crystal & space group & functional & E$_f$ [eV atom⁻¹] & experiment \\
\hline
orthorhombic FeLaO$_3$ & Pnma, No. 62 & r2SCAN meta-GGA & -2.79 & formation enthalpy = -1374 kJ/mol (298 K) \\
ZnCN$_2$ & I$\bar{4}$2d, No. 122 & r2SCAN+rVV10 & -0.17 & - \\
Cr$_2$ScBiO$_8$ & F222, No. 22 & r2SCAN+U & -2.10 & - \\
hexagonal TiBaO$_3$ & - & HSE06 hybrid DFT & -3.22 & TiBaO3 (P4mm): formation enthalpy = -1660 kJ/mol (298 K, Barin's thermochemical tables) \\
CoCu$_2$B$_2$O$_6$ & P2$_1$/c, No. 14 & r2SCAN+U & -1.74 & - \\
Ir2ZrIn & R-3m & r2SCAN meta-GGA & -0.59 & - \\
BaGe2P2 & P42mc & r2SCAN meta-GGA & -0.63 & - \\
In$_5$P$_3$S$_3$ & Pmm2, No. 25 & r2SCAN meta-GGA & -0.52 & - \\
AlCdAgTe$_3$ & C222, No. 21 & HSE06 hybrid DFT & -0.52 & - \\
AlGaFe & Pmmm, No. 47 & r2SCAN meta-GGA & -0.17 & - \\
La3Ni2Ge2 & Immm & DFT (PBEsol) & -0.65 & - \\
ordered Cd$_{0.75}$Zn$_{0.25}$Te & I$\bar{4}$2m, No. 121 & HSE06+D3 & -0.48 & - \\
Pd$_9$Mn$_2$Y & P4/mmm, No. 123 & r2SCAN meta-GGA & -0.52 & - \\
Ga$_3$Ag$_3$SiSe$_8$ & P$\bar{4}$, No. 81 & HSE06 hybrid DFT & -0.57 & - \\
Ru$_3$Ta & P$\bar{6}$m2, No. 187 & r2SCAN meta-GGA & 0.04 & - \\
CuNaO & I4/mmm, No. 139 & r2SCAN+U+rVV10 & -1.14 & - \\
PbGd & P4/mmm, No. 123 & r2SCAN meta-GGA & -0.64 & - \\
PdLi$_2$Ge & F$\bar{4}$3m, No. 216 & DFT (PBEsol) & -0.56 & - \\
SnZr$_2$Y & Fm$\bar{3}$m, No. 225 & r2SCAN meta-GGA & -0.12 & - \\
Ga$_3$AgCa$_2$ & Cm, No. 8 & r2SCAN meta-GGA & -0.52 & - \\
InZn$_2$SbO$_6$ & R3, No. 146 & r2SCAN meta-GGA & -1.68 & - \\
K$_5$Te$_3$ & I4/m, No. 87 & r2SCAN+rVV10 & -1.18 & - \\
Ga$_{11}$La$_3$ & Immm, No. 71 & r2SCAN+rVV10 & -0.58 & - \\
Bi$_4$As$_3$Se & Pm, No. 6 & r2SCAN+rVV10 & -0.07 & - \\
GaDy$_4$S$_2$ & Cmcm, No. 63 & r2SCAN meta-GGA & -1.55 & - \\
BaRbBr$_3$ & R3c, No. 161 & r2SCAN+rVV10 & -2.25 & - \\
YCoSb2 & P4/nmm & r2SCAN meta-GGA & -0.64 & - \\
24R-SiC & R3m & r2SCAN meta-GGA & -0.30 & SiC (phase not stated): formation enthalpy = -65.3 kJ/mol (298 K) \\
Ta$_2$Bi$_2$CaO$_9$ & I4/mmm, No. 139 & HSE06 hybrid DFT & -2.37 & - \\
Ga$_2$MnO$_2$F$_4$ & P4$_2$/mnm, No. 136 & r2SCAN meta-GGA & -2.50 & - \\
Nb$_2$ScRb$_3$O$_8$ & P$\bar{3}$m1, No. 164 & r2SCAN meta-GGA & -2.81 & - \\
D022 Al$_3$Nb & I4/mmm, No. 139 & r2SCAN meta-GGA & -0.48 & - \\